LDA predicts that PdIn (Pm3̄m) has an elastic constant C44 of 61.03 GPa, a Poisson's ratio (Hill average) of 0.394, a longitudinal speed of sound in a polycrystal of 4.269 km/s, a transverse speed of sound in a polycrystal of 1.788 km/s and an elastic Debye temperature of 236.4 K.

MACE-MPA-0 (machine-learned potential) gives InB₄AsSb₄ (R3m) an elastic constant C44 of 4.22 GPa.

PBEsol predicts that aluminium antimonide (R3̄m) (under an applied pressure of 2 GPa) has an elastic constant C44 of 10.92 GPa.

PBEsol gives Ge3SSe2 (P-3m1) an elastic constant C44 of 72.20 GPa, a Poisson's ratio (Hill average) of 0.203, a longitudinal speed of sound in a polycrystal of 4.979 km/s, a transverse speed of sound in a polycrystal of 3.040 km/s and an elastic Debye temperature of 364.3 K.

SevenNet-0 (machine-learned potential) gives TaVN₂ (P6̄) an elastic constant C44 of 54.32 GPa.

SevenNet-0 (machine-learned potential) predicts that hcp Al (P63/mmc) has an elastic constant C44 of 21.55 GPa, a Poisson's ratio (Hill average) of 0.369, a longitudinal speed of sound in a polycrystal of 6.257 km/s, a transverse speed of sound in a polycrystal of 2.848 km/s and an elastic Debye temperature of 375.8 K. As measured, Al (Fm-3m) has a Poisson's ratio of 0.345 (293 K, isotropic aggregate), a longitudinal speed of sound of 6.4 km/s (298 K) and a transverse speed of sound of 3040 m/s (298 K, rolled). As measured, Al (fcc, Fm-3m) has a Debye temperature of 395 K.

MACE-MPA-0 (machine-learned potential) predicts that Mg₂CdZn₂O₅ (R3m) has an elastic constant C44 of 29.75 GPa, a Poisson's ratio (Hill average) of 0.347, a longitudinal speed of sound in a polycrystal of 5.794 km/s, a transverse speed of sound in a polycrystal of 2.805 km/s and an elastic Debye temperature of 397.4 K.

PET-OMat-S (machine-learned potential) gives Al₂B₃As₅ (R3m) an elastic constant C44 of 47.25 GPa, a Poisson's ratio (Hill average) of 0.241, a Vickers hardness (empirical estimate) of 8.599 GPa, a longitudinal speed of sound in a polycrystal of 6.195 km/s, a transverse speed of sound in a polycrystal of 3.619 km/s and an elastic Debye temperature of 459.3 K.

MACE-MPA-0 (machine-learned potential) gives YSc₃AlN₅ (R3m) an elastic constant C44 of 130.5 GPa, a Poisson's ratio (Hill average) of 0.221, a longitudinal speed of sound in a polycrystal of 8.918 km/s, a transverse speed of sound in a polycrystal of 5.339 km/s and an elastic Debye temperature of 778.3 K.

r2SCAN+rVV10 gives Mo (Im-3m) an elastic constant C44 of 111.0 GPa, a Poisson's ratio (Hill average) of 0.295, a longitudinal speed of sound in a polycrystal of 6.658 km/s, a transverse speed of sound in a polycrystal of 3.588 km/s and an elastic Debye temperature of 477.0 K. Measurements on Mo (Im-3m) find a C44 of 109.2 GPa (bcc, 298 K), a Poisson's ratio of 0.32 (bcc, 298 K), a longitudinal speed of sound of 6250 m/s, or 6.25 km/s (298 K), a transverse speed of sound of 3505 m/s (293 K) and a Debye temperature of 450 K (compiled low-temperature limit).

r2SCAN gives rock-salt hafnium(III) nitride (Fm3̄m) an elastic constant C44 of 127.4 GPa, a Poisson's ratio (Hill average) of 0.258, a longitudinal speed of sound in a polycrystal of 6.092 km/s, a transverse speed of sound in a polycrystal of 3.479 km/s and an elastic Debye temperature of 510.3 K. As measured, HfN (Fm-3m) has a C44 of 150 GPa (rock salt), a Poisson's ratio of 0.25 (cubic) and a Debye temperature of 291 K (NaCl type, 298 K, diffraction, X-ray Debye-Waller factors).

PET-MAD-S 1.6 (machine-learned potential) predicts that Sc2GaN3 (I4/mmm) has an elastic constant C44 of 162.1 GPa.